Simulation summary

According to HSE, the Co-Pt-Cu compound CoPt2Cu [P4/mmm] has a volume of 13.9 Å³ per atom.
According to GGA-PBEsol, the V-Pt compound V4Pt [R-3m] has a bulk modulus of 229 GPa.
At the HISS level, SiS2 (silicon disulfide) [Pna21] ((001) biaxial strain, ε∥ = +1.5%, ε⊥ = 0) (remark: without LO-TO splitting) shows a top optical phonon of 597 cm⁻¹. When unstrained SiS2 (bulk chain structure of edge-sharing tetrahedra, Ibam) is measured, the highest zone-centre phonon is 630 cm⁻¹ (Raman).
At the PET-OMAD-S (machine-learned potential) level, GaSc3N3As [P3m1] (remark: doubtful: it relaxed to a cell whose proportions differ from the given one's by over 8%) shows a volume of 15.6 Å³ per atom.